First-principles data

At the DFT-PBEsol level, a neutral Ge antisite on the Ru site (GeRu) (next to 1 Ge, 6 Ru and 6 Si) in Ru4GeSi3 (R3) (32-atom supercell, referenced to the pure elements) shows a defect formation energy of 2.4 eV.
At the rSCAN level, Zn2Al5 (100) (C2/m) (film 9.4 angstroms in thickness) shows a vacuum work function of 4.1 eV.
According to DFT-PBE, Au3Cd (Pm-3m) has an atomic volume of 19 Å³/atom. Experimentally, Au3Cd (P4/mmm) has a volume of 17.46 Å³/atom (diffraction).
According to DFT-r2SCAN, a two-dimensional (2D) nanosheet of Hf2Te3S3 (with +1% equibiaxial strain applied in the sheet plane) has a vacuum work function of 4.8 eV.
According to revPBE+D3(BJ), Ca3CTe (Pm-3m) (remark: doubtful) has a G_VRH of 45.75 GPa, a Young's modulus (Voigt–Reuss–Hill average) of 105.9 GPa, a C11 of 123.3 GPa, a C12 of 15.74 GPa, a C44 of 41.06 GPa and a VRH Poisson's ratio of 0.158.
At the HSE06@PBE level, Al6P4SbAs (010) (Cm) (film 17.9 angstroms in thickness) shows a calculated band gap E_g of 1.2 eV.
At the DFT-PBE level, ScInN2 (P3m1) shows a bulk elastic modulus of 130 GPa.
At the DFT-PBE level, Zr replacing Nb (ZrNb) in NbMoRu2 (P4/mmm) (site fraction 1/8) (remark: doubtful: it includes the strain energy of another functional's geometry) shows an energy of substitution of -0.4 eV.
According to DFT-PBE, HfMoCN (P3m1) has an electronic DOS in a window of about ±0.4 eV centered on the Fermi energy of 0.375 states/eV per atom.
According to DFT-PBEsol, cadmium telluride (CdTe) (I-4m2) ((001) biaxial strain, ε_∥ = +0.75%) has a calculated widest DOS gap near the Fermi level E_F of 0.580 eV and a calculated energy gap between occupied and unoccupied states of 0.580 eV. In experiments on unstrained CdTe (F-43m), the band gap is 1.44 eV (298 K).
At the DFT-HSE06 level, MgZnS2 (P-4m2) (remark: doubtful: it includes the strain energy of another functional's geometry) shows an energy relative to the composition-weighted average of ZnS and MgS in their F-43m forms of 9.910 meV atom⁻¹.
According to r²SCAN+D3(BJ), W4As4I3Br (Pm) has an average distance from I to its 3 nearest neighbors of 2.753 Å and an average distance from Br to its 3 nearest neighbors of 2.692 Å.
At the DFT (LDA) level, a neutral Mg-on-Sc antisite in B2 MgSc (Pm-3m) (32-atom cell, Mg-rich) (remark: doubtful: it includes the strain energy of another functional's geometry) shows a defect formation energy of 0.0 eV.
According to DFT (LDA), a two-dimensional (2D) nanosheet of CdI2-type titanium ditelluride (1L nanosheet) has a vacuum work function of 5.0 eV. Measurements on TiTe2 (1T-CdI2 type, P-3m1) find a work function of 5.5 eV ((001) face, very-low-energy electron diffraction).
According to DFT-PBEsol, In replacing Zn (InZn) in ScZnAlO4 (R3m) (ε_biaxial = -3%, strain plane (0001) in the ordered-cell basis, doping level 1/4) has a cell parameter a of 3.118 Å, a c lattice constant of 26.47 Å, a mean dopant–neighbour distance over the 4 closest atoms of 2.105 Å and a lattice volume change on a per-atom basis of 2.344 %.
At the HSE06@PBE level, TaNbO5 (P21/m) shows a calculated widest DOS gap near the Fermi level E_F of 3.750 eV and a calculated energy gap between occupied and unoccupied states of 3.750 eV.